Calculated properties

Formula; Space group; System; Method; Remark; Result; observed
BiSbSe3; Cm, #8; -; PBE+D3(BJ); -; "lattice constant a 7.077 Å; lattice constant b 4.084 Å; lattice constant c 9.699 Å; density 6.933 g/cm³; mean distance to the nearest neighbour 2.864 Å; mean distance from Se to its 3 nearest neighbours 2.886 Å"; -
In2GaN3; P3m1, #156; -; GGA-PBE; -; "lattice constant a 3.461 Å; lattice constant c 16.95 Å"; -
Ga3As2Bi; P1, #1; zinc-for-gallium substitution (site 5 of 6), 1 of 12 replaced; GGA-PBE; -; "lattice constant a 4.131 Å; lattice constant b 7.434 Å; lattice constant c 11.19 Å; mean distance from the doped site to its 4 nearest neighbours 2.572 Å; change in volume per atom -0.702 %"; -
SrAg4PbO4; C2, #5; phosphorus-for-oxygen substitution (3-fold site), 1 of 12 replaced; GGA-PBE; -; "lattice constant a 9.096 Å; lattice constant b 9.333 Å; lattice constant c 6.428 Å; mean distance from the doped site to its 2 nearest neighbours 2.319 Å; change in volume per atom 4.769 %"; -
BAlAsSb; R3m, #160; -; GGA-PBEsol; -; "lattice constant a 3.842 Å; lattice constant c 19.26 Å; density 4.745 g/cm³; mean distance to the nearest neighbour 2.228 Å; mean distance from As to its nearest neighbour 2.086 Å"; -
YSi2NbO8; I-4, #82; boron-for-silicon substitution (site 2 of 2), 1 of 4 replaced; GGA-PBE; -; "lattice constant a 4.723 Å; lattice constant c 10.76 Å; mean distance from the doped site to its 4 nearest neighbours 1.514 Å; change in volume per atom -2.090 %"; -
InAu2Bi; P-6m2, #187; aluminum-for-indium substitution, 1 of 8 replaced; r²SCAN; -; "lattice constant a 4.432 Å; lattice constant c 5.622 Å; mean distance from the doped site to its 6 nearest neighbours 2.747 Å; change in volume per atom -0.924 %"; -
Mg5S4Te; R-3m, #166; -; GGA-PBEsol; -; "lattice constant a 3.767 Å; lattice constant c 46.23 Å"; -
rhombohedral In2O3; -; zinc-for-indium substitution, 1 of 12 replaced; GGA-PBEsol; -; "lattice constant a 5.489 Å; lattice constant c 14.50 Å; mean distance from the doped site to its 6 nearest neighbours 2.121 Å; change in volume per atom -1.403 %"; -
Al12P9Sb2As; Cm, #8; -; r²SCAN; -; "lattice constant a 6.860 Å; lattice constant b 11.88 Å; lattice constant c 13.17 Å"; -
NbMo; Cmmm; -; GGA-PBE; -; "lattice constant a 3.225 Å; lattice constant b 4.595 Å; lattice constant c 4.520 Å; density 9.364 g/cm³; mean distance to the nearest neighbour 2.776 Å; shortest distance between two atoms 2.776 Å"; -
phenacite-type Ge3N4; -; -; LDA; -; "lattice constant a 7.997 Å; lattice constant c 3.062 Å; density 5.364 g/cm³; mean distance to the nearest neighbour 1.824 Å; shortest distance between two atoms 1.822 Å"; "a = 8.028, c = 3.077 Å (β); Ge3N4 (phase not stated): density 5.25 g/cm³ (300 K)"
TaNbAl10; P312; -; GGA-PBE; -; "lattice constant a 5.005 Å; lattice constant c 9.030 Å"; -
CrFeO3; R-3; -; GGA-PBEsol; -; "lattice constant a 4.956 Å; lattice constant c 13.53 Å"; -
In3NPAs; Imm2, #44; -; GGA-PBEsol; -; "lattice constant a 4.010 Å; lattice constant b 4.014 Å; lattice constant c 16.74 Å; density 5.724 g/cm³; mean distance to the nearest neighbour 2.398 Å; shortest distance between two atoms 2.260 Å"; -
ZrHf3O8; P2/m, #10; nitrogen-for-oxygen substitution (site 3 of 4), 1 of 16 replaced; r²SCAN; -; "lattice constant a 4.863 Å; lattice constant b 3.235 Å; lattice constant c 9.727 Å; mean distance from the doped site to its 3 nearest neighbours 2.162 Å; change in volume per atom 0.886 %"; -
Sn2Si3C4Ge; Cm, #8; nitrogen-for-carbon substitution (site 3 of 4), 1 of 12 replaced; r²SCAN; -; "lattice constant a 5.941 Å; lattice constant b 3.428 Å; lattice constant c 14.39 Å; mean distance from the doped site to its 4 nearest neighbours 2.130 Å; change in volume per atom 0.173 %"; -
MoW3Te8; Pm; -; r2SCAN+D3(BJ); -; "lattice constant a 6.286 Å; lattice constant b 3.505 Å; lattice constant c 14.16 Å; β of the conventional cell 90.02 °"; -
InAlO3; R32, #155; scandium-for-indium substitution, 1 of 8 replaced; GGA-PBE; -; "lattice constant a 5.224 Å; lattice constant c 13.76 Å; mean distance from the doped site to its 6 nearest neighbours 2.144 Å; change in volume per atom -0.673 %"; -
SiC; Pmm2, #25; gallium-for-carbon substitution (next to 4 C), +2.4% biaxial strain in the (010) plane, 1/16 doping; GGA-PBE; -; "lattice constant a 2.970 Å; lattice constant b 6.687 Å; lattice constant c 4.484 Å; mean distance from the doped site to its 4 nearest neighbours 2.062 Å; change in volume per atom 0.061 %"; -
zinc-blende CdS; F-43m, #216; -; GGA-PBEsol; -; "lattice constant a 5.824 Å; density 4.857 g/cm³; mean distance to the nearest neighbour 2.522 Å; shortest distance between two atoms 2.522 Å"; a = 5.8 Å (sphalerite), density 4.82 g/cm³ (cubic)
wurtzite InAs; P6_3mc, #186; -; GGA-PBE; -; "lattice constant a 4.368 Å; lattice constant c 7.176 Å; density 5.314 g/cm³; mean distance to the nearest neighbour 2.678 Å; shortest distance between two atoms 2.678 Å"; "a = 4.274 Å (wurtzite); InAs (phase not stated): density 5.67 g/cm³ (single crystal, 4 K)"
InGaSe2; P-6m2, #187; lead-for-gallium substitution, 1 of 8 replaced; PBE+D3(BJ); -; "lattice constant a 3.942 Å; lattice constant c 16.37 Å; mean distance from the doped site to its 4 nearest neighbours 2.787 Å; change in volume per atom 2.435 %"; -
rock-salt CsF; Fm-3m; -; GGA-PBEsol; -; lattice constant a 5.944 Å; a = 6.01 Å (cF8)
Zr3SiO8; P-43m, #215; gallium-for-silicon substitution, 1 of 4 replaced; GGA-PBEsol; -; "lattice constant a 5.029 Å; mean distance from the doped site to its 4 nearest neighbours 1.861 Å; change in volume per atom 1.042 %"; -
SnSiC2; P3m1, #156; antimony-for-tin substitution (site 1 of 3), 1 of 9 replaced; GGA-PBEsol; -; "lattice constant a 3.317 Å; lattice constant c 16.41 Å; mean distance from the doped site to its 4 nearest neighbours 2.079 Å; change in volume per atom -0.379 %"; -
Ge2SiC; Pmm2, #25; phosphorus-for-carbon substitution, with 12.5% phosphorus; r²SCAN; doubtful: the cells may differ in a second way, such as a distortion that only some of them made, so their differences needn't come from the stated change; "lattice constant a 3.542 Å; lattice constant b 3.654 Å; lattice constant c 5.112 Å; mean distance from the doped site to its 4 nearest neighbours 2.402 Å; change in volume per atom 3.943 %"; -
SnGe3; R3m, #160; -; GGA-PBEsol; -; "lattice constant a 4.174 Å; lattice constant c 20.49 Å"; -
TaNb3C4; P-6m2; -; GGA-PBE; -; "lattice constant a 3.702 Å; lattice constant c 8.867 Å"; -
GaAl5N6; R3, #146; carbon-for-nitrogen substitution (site 4 of 4), with 4.17% carbon; r²SCAN; -; "lattice constant a 5.425 Å; lattice constant c 15.03 Å; mean distance from the doped site to its 4 nearest neighbours 1.972 Å; change in volume per atom 0.754 %"; -
sulvanite-type Cu3TaSe4; -; -; GGA-PBE; -; lattice constant a 5.742 Å; a = 5.661 Å (single crystal, 298 K, single-crystal X-ray diffraction)
Y3Sc2InN6; P3m1, #156; zirconium-for-scandium substitution (site 1 of 2), 1 of 6 replaced; GGA-PBEsol; -; "lattice constant a 3.330 Å; lattice constant c 16.18 Å; mean distance from the doped site to its 6 nearest neighbours 2.254 Å; change in volume per atom 0.140 %"; -